Computed values

Within DFT (PBEsol), SrCuCl4 [I4/mcm] is found to have a calculated band gap of 0.00 eV.

Within r2SCAN meta-GGA, cubic ZnO$_{2}$(110) (slab thickness = 5.2 Å) is found to have a calculated band gap of 1.55 eV. As measured, ZnO2 (Pa-3) has a band gap of 4.6 eV (nanostructure, optical absorption).